DFT results

- In2GaP3 [Imm2]: DFT (LDA) hole conductivity effective mass (directional harmonic mean) 0.150 m0
- Cu₂Mg Laves phase: DFT-PBEsol wavenumber of the lowest-lying optical phonon at the Brillouin zone centre (negative if imaginary) 111.9 1/cm
- GaMo₄Se₈ [F4̄3m, #216], ε_biax = +1% in the (111) plane: DFT-PBEsol (remark: doubtful: the cells may differ in a second way, such as a distortion that only some of them made, so their differences needn't come from the stated change) a-axis lattice constant 10.14 Å, mass per unit volume 6.915 g cm⁻³, average distance from each atom to its closest neighbor 2.440 Å, d_min(Ga–first shell) 2.414 Å, distance from Ga to its farthest first-shell neighbor 2.419 Å, lattice strain Δd/d0 of the (111) planes -1.383 % [lab value: unstrained GaMo4Se8 (F-43m): a = 10.178 Å (300 K, diffraction)]
- Ge3Si5 [Amm2], -1.6% uniaxial strain along [010]: GFN1-xTB (tight binding) E(ε) − E(0) 2.106 meV atom⁻¹, axial stress under uniaxial loading (tensile positive) -1.835 GPa
- Ti₄GeC₃ [P4̄3m, #215]: MACE-MPA-0 (machine-learned potential) formation energy 0.06 eV/atom
- TaInPb₂O₆ [I4/m, #87]: LAK (remark: doubtful: it includes the strain energy of another functional's geometry) formation energy -2.24 eV/atom
- wurtzite MgS [P6₃mc, #186], ε_biax = -0.8% in the (0001) plane: DFT-PBEsol low-frequency dielectric constant 6.7 [lab value: unstrained MgS (rock salt, Fm-3m): static permittivity 11]
- AlGa₂BN₄ [Pm, #6], ε_biax = -3% in the (001) plane: DFT (LDA) E(ε) − E(0) 27.07 meV atom⁻¹, average of the two in-plane principal stresses (tension taken as positive) -15.81 GPa
- Zn₆S₂Se₃Te [Cm, #8]: HSE06@PBE calculated VBM–CBM gap 2.04 eV
- Ni₆Nb₇ [R3̄m, #166]: DFT-r2SCAN volume per atom 14.5 Å³ per atom
- ZnHgSeTe [R3m, #160]: Stillinger-Weber (force field) K0 56 GPa
- α-Ga₂O₃ [R3̄c, #167], ε_biax = -0.5% in the (112̄0) plane: PET-OMat-S (machine-learned potential) E(ε) − E(0) 0.526 meV atom⁻¹, average of the two in-plane principal stresses (tension taken as positive) -1.698 GPa